Compound	Space group	Theory	Remark	Heat of formation [eV atom⁻¹]	experiment
tetragonal Al₅Rh₃	P4mm, no. 99	r2SCAN+SOC	-	-0.5	-
tetragonal As₂CaMgRb₂	P4̄m2, no. 115	AM05+SOC	-	-0.7	-
monoclinic AlBiGaSb	Cc, no. 9	r2SCAN+rVV10	-	-0.1	-
tetragonal FeHfRh₂	P4/mmm, no. 123	RPA@PBEsol	not the ground state; doubtful: it includes the strain energy of another functional's geometry	-0.6	-
cubic AlNiPdTi	F4̄3m, no. 216	HSE	-	-0.7	-
LuTaO4	Cmcm	r2SCAN+D3(BJ)-ATM	-	-3.3	-
tetragonal AgGe₂LaRu₂	P4mm, no. 99	GGA-PBEsol	-	-0.4	-
MgHg3Se3Te	P3m1	DFT-LDA	doubtful: it includes the strain energy of another functional's geometry	-0.4	-
Al5N2As3	Imm2	GGA-PBEsol	-	-0.6	-
rhombohedral CdH₆Pt	R3̄, no. 148	mBEEF	-	0.1	-
Ca4H5F3	P-43m	GGA-PBEsol	-	-1.8	-
rhombohedral ordered In₀.₆Al₀.₄As₀.₈Sb₀.₂	R3m, no. 160	r²SCAN	-	-0.4	-
Pd6Au2Zn3Cd	I4mm	SevenNet-0 (machine-learned potential)	doubtful: it relaxed to a cell whose proportions differ from the given one's by over 8%	-0.4	-
orthorhombic MoN₂Zr	Pmmn, no. 59	r2SCAN+D3(BJ)	-	-1.2	-
monoclinic Br₄InKRb₂	P2/m, no. 10	r²SCAN	-	-1.8	-
BeS	P42/mnm	GGA-PBEsol	-	-1.1	BeS (F-43m): formation enthalpy -1.21 eV/atom (298 K, thermochemical tables)
cubic AlCuNbNi	F4̄3m, no. 216	r²SCAN	-	-0.3	-
tetragonal Ag₂Ga₂La	I4/mmm, no. 139	SOGGA	-	-0.4	-
tetragonal ReV₃	P4/mmm, no. 123	PET-OMat-S (machine-learned potential)	-	-0.2	-
tetragonal AgNaS	P4/nmm, no. 129	PET-OMAD-S (machine-learned potential)	-	-0.6	-
tetragonal LiRu₃Si₂	P4/mmm, no. 123	HSE	doubtful: it includes the strain energy of another functional's geometry	-0.5	-
CaRhN	P4/mmm	r2SCAN+D3(BJ)-ATM+SOC	-	-0.7	-
Pb3Zr2HfO9	P3m1	mBEEF	doubtful: it includes the strain energy of another functional's geometry	-2.7	-
rhombohedral Ga₃N₇Sc₄	R3̄m, no. 166	r²SCAN	-	-1.3	-
hexagonal AuO₂Y	P6₃/mmc, no. 194	MACE-MPA-0 (machine-learned potential)	-	-2.4	-
orthorhombic Ni₅Pd	Cmmm, no. 65	PET-OMat-S (machine-learned potential)	-	0.0	-
hexagonal Cd₃Pt₂Sr	P6/mmm, no. 191	HSE	-	-0.5	-
triclinic AgO₃SVZn	P1, no. 1	HSE	-	-1.5	-
Sc4In2YN7	R3m	BEEF-vdW	doubtful: it includes the strain energy of another functional's geometry	-1.2	-
monoclinic ordered Mg₀.₄Cd₀.₂Hg₀.₂Zn₀.₂S	Cm, no. 8	optB88-vdW	doubtful: it includes the strain energy of another functional's geometry	-1.0	-
tetragonal RuSi₂V₅	P4̄m2, no. 115	HSE	-	-0.7	-
monoclinic Co₂NiRu₂	P2/m, no. 10	rVV10	doubtful: it includes the strain energy of another functional's geometry	0.2	-